Simulation summary

## GaP (space group P42/mnm), (100) surface, 13.3 Å film
LDA (VWN) results
calculated smallest direct gap: 1.329 eV
experiment: bulk GaP (F-43m): smallest direct gap = 2.76 eV (300 K)

## ordered Mg0.2Zn0.8Se0.8Te0.2 (space group Imm2), (0 1 0) facet, 8.2 Å thick film
r2SCAN results
electron affinity: 3.52 eV

## zinc-blende ZnPo
HSE06 results
lattice constant a: 6.353 Å
density: 7.106 g/cm³
mean distance to the nearest neighbour: 2.751 Å
shortest distance between two atoms: 2.751 Å
experiment: a = 6.309 Å (X-ray powder diffraction), density = 7.2 g/cm³ (sphalerite)

## AlB2, (10-11) film, about 10 Å thick
PBEsol results
density of states within about 0.2 eV of the Fermi level: 0.099 states/eV per atom